First-principles data

| Compound | Symmetry | System | Method | Remark | Result | measured |
|---|---|---|---|---|---|---|
| rhombohedral lead zirconium oxide | R3m | - | r2SCAN+rVV10 | - | formation energy -2.8 eV/atom | - |
| monoclinic CuHgGaGeTe$_5$ | C2 | - | HSE06 | - | calculated least direct gap 0.66 eV; density 6.25 g/cm³; energy above competing phases 21 meV/atom | - |
| rhombohedral Au$_3$InO$_6$ | R$\bar{3}$m | temperature: 900, bands: hse06, carriers: electrons, doping: 19 | strained cells' levels (r2SCAN, without spin-orbit coupling) | - | electrons' deformation potential 1.2 eV | - |
| rhombohedral Mn$_2$NH | R$\bar{3}$m | - | r²SCAN | - | density 5.95 g/cm³; energy above competing phases 72 meV/atom; cohesive energy 3.70 eV/atom; states at Fermi level 0.30 per eV per atom | - |
| Bi2Ta3V3S12 | Amm2 | - | HSE06 | - | formation energy -1.0 eV/atom | - |
| ZnSnO2 | Pca21 | wavelength: 589 | HSE06 | - | refractive index at 589 nm on HSE06's bands 2.20; birefringence at 589 nm on HSE06's bands 0.006 | - |
| cubic Y$_6$Al$_2$O | Fm$\bar{3}$m | - | r²SCAN | - | density 4.58 g/cm³; cohesive energy 4.72 eV/atom; states at Fermi level 0.77 per eV per atom | - |
| rhombohedral C3S | R3m | - | r²SCAN | - | volume 14 Å³/atom | volume = 13.10 Å³/atom (diffraction) |
| delafossite LaCuO$_2$ | - | element: O | HSE06, with a core hole | - | range of the O 1s binding energies over the sites in HSE06 0.00 eV | - |
| orthorhombic Li$_2$CuVS$_4$ | Pma2 | - | r²SCAN | - | density 2.28 g/cm³; energy above competing phases 5 meV/atom; cohesive energy 4.02 eV/atom | - |
| orthorhombic CaCdSiS$_4$ | Ama2 | - | r2SCAN+rVV10 | - | hydrostatic piezoelectric coefficient 6.0 pC/N; least principal strain coefficient in a field along the polar axis -1.9 pC/N; largest piezoelectric shear coefficient 14.8 pC/N; largest coupling of a shear thickness vibration 5.4 % | - |
| orthorhombic Ti$_2$O$_2$N | Pmmn | - | r2SCAN, for the best-conducting or the mean polarisation | above a zero of ε1 at 2.03 eV that is too damped to count | energy of the lowest plasmon for the best-conducting or the mean polarisation 12.20 eV | - |
| HfBeC | P63/mmc | - | r²SCAN | - | net magnetic moment 0.0 μB/atom | - |
| TiTaC2 | P42/mmc | - | r²SCAN | - | shear modulus 225 GPa; Young's modulus 542 GPa | - |
| trigonal Mg$_4$Ti$_2$O$_3$N$_3$ | P$\bar{3}$m1 | - | r2SCAN, for the best-conducting or the mean polarisation | - | photon energy at which transitions between bands give an ε2 of 1 for the best-conducting or the mean polarisation 0.90 eV | - |
| orthorhombic InAl$_2$Sb$_3$ | Imm2 | - | HSE06 | - | calculated band gap 1.6 eV | - |
| orthorhombic BaZnClF$_3$ | Cmc2$_1$ | - | r²SCAN | - | volume 17 Å³/atom | - |
| orthorhombic cadmium metavanadate | Cmce | - | r2SCAN+D4 | - | net magnetic moment 0.0 μB/atom | - |
| FeMoO6Pb2 | C2/m | - | r2SCAN+U | - | largest atomic moment 4.01 μB; magnetisation 0.00 T; lead of parallel spins over the best other order -13 meV per magnetic atom | - |
| tetragonal Mn$_2$FeAg$_3$ | P4/nmm | - | phonons alone in PBEsol, with the spins held in order, at 300 K | relaxed again to a c axis 8% shorter than its try's | phonon-limited resistivity at 300 K 51.72 μΩ cm; phonon-limited mean free path of electrons at 300 K 6.2 nm | - |
| In8TeS7 | R3m | - | HSE06 | - | calculated band gap with spin-orbit coupling 1.56 eV | - |
| rhombohedral In$_7$B$_6$Se$_6$(0001) surface | R$\bar{3}$ | - | r²SCAN | - | surface energy 0.1 J/m2 | - |
| zinc-blende beryllium telluride | - | carriers: both | PBEsol, with HSE06's band energies | - | hole mobility from full matrix elements, along the best axis 570 cm²/(V s); weighted hole mobility, the mobility times the density-of-states mass to the power 3/2 280 cm²/(V s); momentum relaxation time of holes 130 fs; size of the Seebeck coefficient with 10¹⁸ holes per cm³, by that model 380 μV/K; acoustic phonons' share of the holes' resistance, to the nearest 5% 30 %; holes' density-of-states mass on HSE06's bands 0.63 mₑ | - |
| cubic TiVRe$_2$ | Fm$\bar{3}$m | - | r²SCAN | - | volume 14 Å³/atom | - |
| spinel nickel orthogermanate | - | - | r2SCAN+U+rVV10 | - | largest atomic moment 1.70 μB; magnetisation 0.00 T; lead of parallel spins over the best other order -3 meV per magnetic atom | ordered moment = 2.2 μB (spinel, for Ni, neutron diffraction) |
| orthorhombic MgPtSi | Pnma | - | r²SCAN | - | ratio of the second-greatest to the greatest of the three principal plasma energies 0.94; share of sunlight that a flat surface absorbs 36 %; transmittance of daylight through a film 10 nm thick 32 %; plasmonic quality −ε1/ε2 at 633 nm 0.60; reflectance at 633 nm 66 %; contrast of the reflectance between polarisations at 633 nm 11 points | - |
| trigonal MgPdF$_6$ | P$\bar{3}$1c | - | Meep, on r2SCAN with the gap of HSE06 | - | wire-grid extinction ratio at 193 nm 27.6 dB; wire-grid transmittance at 193 nm 31 % | - |
| triclinic GaCCl$_6$F | P$\bar{1}$ | - | r2SCAN+rVV10 | - | density 2.27 g/cm³; energy above competing phases 30 meV/atom; cohesive energy 3.13 eV/atom | - |
| tetragonal ScGaAl$_2$ | P4/mmm | spin-orbit: if heavy | r²SCAN | - | resistivity at 300 K of a square wire 8 nm wide in r2SCAN, with any correction for spin-orbit coupling 24.7 μΩ cm | - |
| Lu3ZrHgTl3 | P4mm | - | r²SCAN | the magnetic order is undecided | net magnetic moment 0.0 μB/atom | - |
| y-YDS | - | - | HSE06 | - | calculated least direct gap 7.18 eV | - |
| cubic Nb$_3$Ag | Pm$\bar{3}$n | - | r2SCAN+rVV10 | - | shear modulus 61 GPa; Young's modulus 165 GPa | - |